DFT results

According to r2SCAN0, zinc-blende manganese sulfide has a calculated lowest direct bandgap of 4.64 eV.
At the optB86b-vdW level, Na3AlF6 (P21/c) shows a lattice parameter a of 5.407 Å, a b-axis lattice constant of 5.632 Å, a unit-cell edge length c of 9.454 Å and a β of 124.60 degrees. In the lab, it shows a = 5.392, b = 5.601, c = 7.756 Å (monoclinic alpha phase, powder, 5 K, P21/n setting, neutron diffraction, on the paper's own axes).